DFT results

When BiAuK₂ [Cmcm] is calculated with DFT (r2SCAN), the mean atomic volume is 35.5 Å³ per atom.

We ran HSEsol on BaCu2S2 [I4/mmm] and found that its mean atomic volume is 18.6 Å³ per atom. When BaCu2S2 (Pnma) is measured, the volume is 19.67 Å³/atom (diffraction).

We ran hybrid DFT (HSE06) on CrFe₃O₆ [R3̄] and found that its mean atomic volume is 9.9 Å³ per atom.

When Gd₃NCl₆ [P1̄] is calculated with r²SCAN+rVV10, the mean atomic volume is 24.4 Å³ per atom.

When AgF2 [Pa-3] is calculated with DFT-PBE, the mean atomic volume is 14.0 Å³ per atom. When AgF2 (Pbca) is measured, the volume is 13.80 Å³/atom (diffraction).

When BeLiH₃ [P2₁] is calculated with DFT (r2SCAN), the mean atomic volume is 8.5 Å³ per atom. When BeLiH3 (Pnma) is measured, the volume is 6.30 Å³/atom (diffraction).

We ran r²SCAN+D4 on SbOCl3 [I-43m] and found that its mean atomic volume is 23.5 Å³ per atom.

When CoGeO4 [Cmmm] is calculated with DFT (r2SCAN), the mean atomic volume is 9.0 Å³ per atom.

We ran DFT (r2SCAN) on KScP2O6 [P63/mmc] and found that its mean atomic volume is 14.2 Å³ per atom.

When Ni₅P [P4/mcc] is calculated with DFT-PBE, the mean atomic volume is 11.4 Å³ per atom.

When HfCaF₆ [P3̄1c] is calculated with DFT (r2SCAN), the mean atomic volume is 16.2 Å³ per atom.

We ran DFT-PBE on AlBeIr [P6̄2m] and found that its mean atomic volume is 12.8 Å³ per atom.